| Compound | Space group | Case | Method | Remark | Result | lab value |
|---|---|---|---|---|---|---|
| monoclinic ZrSn$_{3}$S$_{3}$Se$_{5}$ | Cm, monoclinic | - | MACE-MPA-0+D3(BJ) (machine-learned potential) | without LO-TO splitting | maximum zone-center phonon frequency (no LO-TO splitting) 304 cm^-1 | - |
| monoclinic ordered Hf$_{0.5}$Zr$_{0.5}$Mo$_{2}$O$_{8}$ | C2, monoclinic | -1% (001) biaxial strain | PET-OMAD-S (machine-learned potential) | - | cell volume per atom 12.7 A^3/atom | - |
| trigonal AlSiO$_{3}$ | P$\bar{3}$1m, trigonal | - | r2SCAN | - | computed band gap E$_{g}$ 5.89 eV | - |
| TiSnTaS6 | P3m1 | - | HSE06+D3(BJ) | - | cell volume per atom 19.2 A^3/atom | - |
| monoclinic indium gold antimonide In$_{3}$Au$_{2}$Sb$_{5}$ | C2/m, monoclinic | - | PET-MAD-S 1.6 (machine-learned potential) | - | formation energy from the elements -0.01 eV per atom | - |
| cubic magnesium molybdenum sulfide MgMo$_{5}$S$_{8}$ | F$\bar{4}$3m, cubic | - | PBEsol | - | modulus of rigidity (Hill average) 33.36 GPa; VRH Young's modulus 92.50 GPa; elastic modulus C$_{11}$ 183.6 GPa; elastic modulus C$_{12}$ 111.6 GPa; elastic modulus C$_{44}$ 31.70 GPa; ν$_{VRH}$ 0.386 | - |
| Ni2CuSn | Fm-3m | +2% uniaxial strain along [110] | PET-OMat-S (machine-learned potential) | - | strain energy -0.574 meV/atom; uniaxial stress (+ tensile, − compressive) -0.335 GPa | - |
| rhombohedral Co-Ni-Al compound Co$_{2}$NiAl$_{2}$ | R3m, rhombohedral | - | PET-OMat-S (machine-learned potential) | - | formation energy from the elements -0.36 eV per atom | - |
| CaH2Te2 | P-3m1 | - | LDA | - | cell volume per atom 24.7 A^3/atom | - |
| C4H6O2Se2 | P-1 | - | rVV10 | - | lowest optical phonon frequency at Γ (imaginary shown as negative) 46.01 cm^-1 | - |
| orthorhombic PdK$_{2}$F$_{3}$Cl | Amm2, orthorhombic | - | r2SCAN | - | computed E$_{g}$ (direct) 1.741 eV | - |
| TiNi4Al5 | P4/mmm | -2% biaxial strain in the (001) plane | HSE06 | - | computed band gap E$_{g}$ 0.00 eV | - |
| triclinic InCuSeS | P1, triclinic | ordering with P1 symmetry, 58% of pairs unlike | HISS | - | computed band gap E$_{g}$ 0.75 eV | InCuSeS (I-42d): band gap = 1.25 eV (powder, diffuse reflectance) |
| CsSbN2 | Fd-3m | - | mBJ | doubtful | hole effective mass (harmonic mean over directions) 1.660 mₑ | - |
| orthorhombic cadmium lead selenide Cd$_{3}$Pb$_{2}$Se$_{5}$ | Imm2, orthorhombic | in the Cd$_{3}$Hg$_{2}$Se$_{5}$ lattice | mBEEF | - | computed E$_{g}$ (direct) 1.587 eV | - |
| monoclinic Au-Ag-Cu-Sn compound AuAg$_{4}$CuSn$_{4}$ | Pm, monoclinic | - | PBEsol | - | minimum first-shell coordination distance d$_{min}$ of Au 2.757 Å; distance from gold to the furthest atom in its first coordination sphere 3.118 Å | - |
| trigonal ordered Sn$_{0.375}$Si$_{0.625}$C | P3m1, trigonal | in the Ge$_{3}$Si$_{5}$C$_{8}$ lattice | rev-vdW-DF2 | - | average DOS within approximately ±0.4 eV of the Fermi level 0.203 states/eV per atom | - |
| rhombohedral Ca$_{4}$P$_{2}$HBr | R$\bar{3}$m, rhombohedral | - | PET-OMat-S+D3(BJ) (machine-learned potential) | - | formation energy from the elements -1.30 eV per atom | - |
| monoclinic Cs$_{2}$H$_{4}$AsPO$_{8}$ | C2, monoclinic | - | r2SCAN | - | unit cell dimension a 11.01 Å; unit-cell parameter b 7.795 Å; c lattice constant 7.929 Å; mass density 3.410 g cm⁻³; average distance from each atom to its closest neighbor 1.471 Å; conventional unit-cell parameter β 133.9 deg | - |
| orthorhombic iron cobalt silicide FeCoSi | Pnma, orthorhombic | +2.4% (010) biaxial strain | r2SCAN | - | magnetization M 0.95 μ_B/atom | - |
| trigonal gallium bismuth sulfide Ga$_{2}$Bi$_{2}$S$_{5}$ | P$\bar{3}$m1, trigonal | in the Ga$_{2}$Bi$_{2}$Se$_{5}$ lattice | r2SCAN+rVV10 | - | computed band gap E$_{g}$ 0.00 eV | - |
| monoclinic lithium chromium hydride Li$_{3}$CrH$_{6}$ | C2/m, monoclinic | - | GAM | doubtful | hole effective mass (harmonic mean over directions) 4.373 mₑ | - |
| LaMo2SiGeC | P4mm | - | PET-OMat-S (machine-learned potential) | - | formation energy from the elements -0.46 eV per atom | - |
| cubic ordered Sc$_{3}$Mg$_{0.5}$Zn$_{0.5}$O | Fm$\bar{3}$m, cubic | -0.8% (110) biaxial strain | rev-vdW-DF2 | - | average DOS within approximately ±0.2 eV of the Fermi level 0.473 states/eV per atom | - |